Benchmark for Na3Fe(PO4)2 (C2/c)

### Net moment
| source | value | notes |
|---|---|---|
| measured | 0.375 μB | saturation moment per atom, powder, in a saturating field, 1.4 K, pulsed-field magnetisation to 50 T |
| PBE+U | 0.357 μB/atom | calculated |
| r2SCAN+U | 0 μB/atom | calculated |
| r2SCAN meta-GGA | 0.357 μB/atom | calculated |